First-principles data

Compound; Symmetry; System; Theory; Remark; Result; experiment
Zn2SiO4-II; -; substitutional gallium impurity at the zinc site, 1 of 8 replaced; SevenNet-0 (machine-learned potential); -; ΔE_sub 0.4 eV; -
Y4O3S3; Pm, #6; -; DFT (PBEsol); -; formation energy -2.9 eV/atom; -
AgCuIn4; I422, #97; -; r2SCAN meta-GGA; -; "a 6.834 Å; unit cell dimension c 5.381 Å; ρ 8.335 g/cm^3; average nearest-neighbor distance 2.833 Å; minimum nearest-neighbour distance 2.690 Å"; -
RuCo5; P2/m; (001) surface, 12.4 Å film; DFT (PBE); -; workfunction 5.0 eV; -
Co3NiB2; Fmm2, #42; (110) surface, 7.2 Å slab; DFT (PBE); -; total magnetic moment per atom 0.5 μ_B/atom; -
Pt2Ni; P-3m1, #164; -; DFT (PBE); -; total magnetic moment per atom 0.5 μ_B/atom; -
Pt5Ga3; Cmmm, #65; -; r2SCAN meta-GGA; -; "a 7.510 Å; lattice parameter b 8.005 Å; unit cell dimension c 3.967 Å"; a = 7.44, b = 8.031, c = 3.948 Å (diffraction, on the paper's own axes)
InAlSbAs; P3m1, #156; (11-20) surface, 10.9 Å slab; DFT (PBE); -; IP 5.0 eV; -
NbOSe; P6_3mc, #186; free-standing 2D crystal, 1L; PBE+D3(BJ); -; cleavage energy 0.5 J m-2; -
GaBi; P4/nmm, #129; (100) surface, 7.0 Å slab; DFT (PBE); -; "average nearest-neighbor distance 2.881 Å; film thickness t from the outermost nuclear positions 4.769 Å; minimum nearest-neighbour distance 2.858 Å"; -
Pb2CGe; R3m; (11-20) surface, 9.9 Å film; DFT (PBEsol); doubtful; density of states within about 0.2 eV of the Fermi energy 0.411 states/eV per atom; -
RuCuAl2; P4/mmm, #123; -; PET-OMAD-S (machine-learned potential); -; bulk elastic modulus 159 GPa; -
YLu3Hf8Zr4; P-6m2, #187; -; DFT (PBEsol); -; volume 23 Å^3/atom; -
PtNi3Al4; Cmmm, #65; (100) surface, 11.6 Å slab; DFT (PBEsol); -; "average nearest-neighbor distance 2.466 Å; film thickness t from the outermost nuclear positions 11.34 Å; minimum nearest-neighbour distance 2.415 Å"; -
Ti2C; Fd-3m; neutral Ti vacancy, 24-atom cell, C-rich; revTPSS; doubtful: it includes the strain energy of another functional's geometry; E_form 4.2 eV; -
PbHgS2; R3m; (11-20) surface, 4.1 Å film; DFT (PBEsol); -; computed VBM–CBM gap 1.8 eV; -